## orthorhombic BiVO<sub>4</sub>
HSE results
lattice constant a: 5.015 Å
lattice constant b: 12.03 Å
lattice constant c: 5.348 Å
density: 6.671 g/cm³
mean distance to the nearest neighbour: 1.801 Å
shortest distance between two atoms: 1.647 Å
lab value: a = 5.05, b = 12.011, c = 5.319 Å (diffraction, on the paper's own axes), density = 6.57 g/cm³ (pucherite, calculated from X-ray cell)

## LiCuAl<sub>2</sub>Se<sub>4</sub> (I-42m), gallium replacing aluminum (GaAl), on 1 of 8 sublattice sites
r²SCAN results
lattice constant a: 5.519 Å
lattice constant c: 11.62 Å
mean distance from the doped site to its 4 nearest neighbours: 2.435 Å
change in volume per atom: 0.124 %

## La<sub>2</sub>Rh<sub>2</sub>Au (Cmmm)
r²SCAN results
lattice constant a: 3.981 Å
lattice constant b: 14.96 Å
lattice constant c: 3.895 Å

## Y<sub>8</sub>Ge<sub>5</sub>S (I-4), arsenic replacing germanium (AsGe) (site 2 of 2), on 1 of 10 sublattice sites
r²SCAN results
lattice constant a: 8.723 Å
lattice constant c: 8.882 Å
mean distance from the doped site to its 8 nearest neighbours: 3.049 Å
change in volume per atom: -0.046 %

## La<sub>2</sub>YScO<sub>6</sub> (Pm), strontium replacing lanthanum (SrLa) (site 2 of 2), on 1 of 8 sublattice sites
GGA-PBEsol results
lattice constant a: 5.888 Å
lattice constant b: 3.861 Å
lattice constant c: 6.303 Å
mean distance from the doped site to its 7 nearest neighbours: 2.561 Å
change in volume per atom: -0.796 %

## CdZn<sub>2</sub>S<sub>2</sub>Se (Cm)
r²SCAN results
lattice constant a: 6.894 Å
lattice constant b: 3.980 Å
lattice constant c: 19.81 Å

## Heusler MnCo<sub>2</sub>Sn, bismuth replacing cobalt (BiCo), on 1 of 16 sublattice sites
r²SCAN results
lattice constant a: 6.087 Å
mean distance from the doped site to its 8 nearest neighbours: 2.853 Å
change in volume per atom: 7.052 %

## Ba2Ir3AgSn4 (P-4m2)
r²SCAN results
lattice constant a: 4.754 Å
lattice constant c: 10.66 Å